DFT results

- orthorhombic PbGe5Si2 (Pmm2, No. 25): r²SCAN lowest zone-centre optic mode frequency (negative when imaginary) 51.58 1/cm
- tetragonal V2W (I4/mmm, No. 139), on the lattice of Nb2W: HISS calculated VBM–CBM gap 0.0 eV
- cubic TaCoCu4 (F-43m, No. 216): PET-OMat-S (machine-learned potential) G_VRH 71.27 GPa, Hill Young's modulus E_H 188.8 GPa, single-crystal elastic constant C11 286.2 GPa, single-crystal elastic constant C12 125.3 GPa, single-crystal elastic constant C44 65.73 GPa, VRH Poisson's ratio 0.324
- Ti3C2Ge MAX phase, -0.8% biaxial strain in the (0001) plane: r²SCAN+SOC average volume per atom 12 Å³ per atom
- tetragonal InSn (I4_1/amd, No. 141): r²SCAN+D3(BJ)-ATM density of states N(E) averaged over approximately E_F ± 0.2 eV 0.463 states/eV per atom, average electron speed at the Fermi level 12.56 10⁵ m/s
- trigonal BaPtBiO6 (P312, No. 149), +1% uniaxial strain along [11-20]: r²SCAN mean transverse normal strain -0.404 %
- monoclinic CaV2O6 (C2/m, No. 12): AM05+U average volume per atom 16 Å³ per atom
- TaVMoIr (F-43m): HSE (remark: without LO-TO splitting) highest optical phonon frequency at Γ 235 1/cm
- orthorhombic SiTe (Cmc2_1, No. 36): rVV10 average volume per atom 29 Å³ per atom
- Ag2Au2SnPbO4 (C2), +0.5% biaxial strain in the (001) plane: GGA-PBEsol lowest zone-centre optic mode frequency (negative when imaginary) 26.24 1/cm
- rhombohedral Al4PAs2Sb (R3m, No. 160), +2% uniaxial strain along [0001]: r²SCAN ΔE vs. the undeformed cell 3.949 meV per atom, uniaxial stress (+ tensile, − compressive) 2.655 GPa
- In5P4Sb (I-4): GGA-PBEsol formation enthalpy -0.2 eV/atom
- tetragonal TaNbAgNi (P4mm, No. 99): OFR2 calculated VBM–CBM gap 0.0 eV
- hexagonal Ti6InSn (P-6m2, No. 187): GGA-PBEsol electron-phonon resistivity at 300 K 95 micro-ohm cm
- trigonal Al4NP2Sb (P3m1, No. 156): PET-OMat-S (machine-learned potential) formation enthalpy -0.4 eV/atom
- tetragonal InP (P4/nmm, No. 129): r²SCAN+D3(BJ) (remark: without LO-TO splitting) highest optical phonon frequency at Γ 258 1/cm; vs experiment: InP (zinc blende, F-43m): highest zone-centre phonon = 305 cm⁻¹ (single crystal, 300 K, Raman scattering)